{"formula": "B2 ScIr", "sg": "Pm-3m", "xc": "MACE-MPA-0 (a learned potential that was trained on PBE), at its own relaxed structure and not DFT's", "formation energy per atom [eV/atom]": -1.0, "experimental value": "formation enthalpy -180 kJ/mol (give or take 0.031, by direct synthesis calorimetry)"}
{"formula": "Bi12TiO20", "sg": "I23", "case": "on the r2SCAN structure", "xc": "r²SCANh", "computed VBM–CBM gap [eV]": 3.5, "experimental value": "band gap 3.1 eV (optical absorption edge)"}
{"formula": "Ba3Bi2TeO9", "sg": "P-3c1", "case": "on the r2SCAN structure", "xc": "QSGW with the vertex", "computed VBM–CBM gap [eV]": 4.3}
{"formula": "T′-phase CuNd2O4", "xc": "optB88-vdW", "remark": "4f moments left out", "Cu spin magnetic moment m_s [μB]": 0.06, "experimental value": "ordered moment 0.46 μB (for Cu, 80 K, neutron powder diffraction)"}